Simulation summary

[r2SCAN] LaAuZn2Si (space group No. 44): average DOS within approximately ±0.2 eV of the Fermi level = 0.336 states/eV per atom, free-carrier plasma energy averaged over all directions = 4.905 eV, direction-averaged ρλ = 15.62 10⁻¹⁶ Ω m²
[r2SCAN] SnSi3 (space group R3m): volume = 24 A^3/atom
[r2SCAN] LaOsH6 (space group R-3m): mass density = 7.266 g cm⁻³, average nearest-neighbor distance ⟨d_NN⟩ = 1.814 Å, lattice constant a = 4.805 Å, cell parameter along the c axis = 11.49 Å, mean bond length between the La site and its 12 nearest neighbours = 2.631 Å
[PBEsol+D3] In3Al2Sb5 (space group No. 119) (remark: doubtful: it includes the strain energy of another functional's geometry): formation energy = -0.1 eV atom⁻¹
[TASK] BaFeSeO6 (space group No. 149): conduction-band effective mass = 1.47 m0
[r2SCAN] Cu2CdSiSe3Te (space group No. 8): directional harmonic mean hole mass ⟨1/m_h*⟩⁻¹ = 0.270 m0
[r2SCAN] Sr2ScSbO6 (space group No. 87): formation energy = -3.0 eV atom⁻¹
[HSE06] monoclinic indium vanadate (space group No. 12): computed lowest direct band-gap energy E_dir = 4.678 eV
[vdW-DF3-opt2] LaAu2In2 (space group No. 139): volume = 24 A^3/atom
[PBEsol] Mg4HgS2Se3 (space group No. 160) (remark: doubtful): average high-frequency dielectric constant = 5.805, n_avg (long-wavelength limit, mean over directions) = 2.409
[OFR2] Ti2CrMo3 (space group No. 166): computed band-gap energy = 0.0 eV
[HISS] anti-CdI2-type dititanium oxide, -2% uniaxial strain along [1-100]: volume = 12 A^3/atom
[HSE06] TiV2MoO6 (space group No. 146), -1.2% biaxial strain in the (11-20) plane (remark: doubtful): largest local spin magnetic moment μ_spin = 2.275 Bohr magnetons
[rSCAN] RbYS2 (space group No. 160): volume = 27 A^3/atom; vs measured: RbYS2 (R-3m): volume 26.95 Å³/atom (302 K, diffraction)
[rVV10] C2H3AuClN (space group No. 11): formation energy = -0.1 eV atom⁻¹
[HSE06] InGaAlVAs4 (space group Pm), +2.4% uniaxial strain along [100], other dimensions held: magnetic moment = 0.2 μ_B/atom
[HSE06] La2EuCaMg2 (space group I4/mmm): average DOS within approximately ±0.4 eV of the Fermi level = 0.872 states/eV per atom, spin polarization near E_F = -3.45 %, largest local spin magnetic moment μ_spin = 7.094 Bohr magnetons
[PBEsol] Ni2PtTe6 (space group R-3): volume = 23 A^3/atom
[revTPSS] orthorhombic osmium diboride, at 3 GPa: average DOS within approximately ±0.2 eV of the Fermi level = 0.200 states/eV per atom
[PET-OMAD-S (machine-learned potential)] In2AlGaTe4 (space group No. 1): volume = 30 A^3/atom
[PBEsol] VWCN (space group No. 156), +0.8% uniaxial strain along [11-20]: average DOS within approximately ±0.2 eV of the Fermi level = 0.226 states/eV per atom, mean Fermi speed = 2.728 10⁵ m/s, strain energy = 1.086 meV/atom, uniaxial stress (tension positive) = 4.654 GPa
[MACE-MPA-0 (machine-learned potential)] RuNi2Ge4 (space group No. 166): isotropic shear modulus μ (Hill approximation) = 37.35 GPa, E_Hill = 102.1 GPa, c11 = 147.3 GPa, c12 = 116.2 GPa, c13 = 96.90 GPa, c33 = 248.4 GPa
[vdW-DF3-opt2] MgSc2Ru (space group P4/mmm): volume = 20 A^3/atom
[PBEsol] V3Al (space group Pm-3n), +1.5% uniaxial strain along [110]: mass density = 5.555 g cm⁻³, average nearest-neighbor distance ⟨d_NN⟩ = 2.378 Å, shortest V–neighbor distance in the first coordination shell = 2.272 Å, maximum distance from V to its first-shell neighbors = 2.969 Å, mean transverse strain ε_trans = -0.637 %